Calculated properties

1. C15 LaIr2: BLYP formation energy -0.82 eV per atom
2. alpha-lithium iridate: revPBE+D3 formation energy -1.39 eV per atom
3. stibnite-type bismuth trisulfide, r2SCAN+rVV10 optimized structure: RPA formation energy -0.43 eV per atom [measured: formation enthalpy -143.1 kJ/mol (bismuthinite)]
4. CrB-type scandium monosilicide in Cmcm: revPBE formation energy -0.81 eV per atom
5. KAg11V4O16 in Pbca: revPBE+D3 formation energy -1.07 eV per atom
6. Ni2TiSn in Fm-3m: rVV10 formation energy -0.39 eV per atom [measured: formation enthalpy -187 kJ/mol, or -0.485 eV/atom (298 K, direct reaction calorimetry)]
7. BaSn5 in P6/mmm: revPBE+D3 formation energy -0.35 eV per atom
8. TiAu2 in I4/mmm: HSE06+D3 formation energy -0.48 eV per atom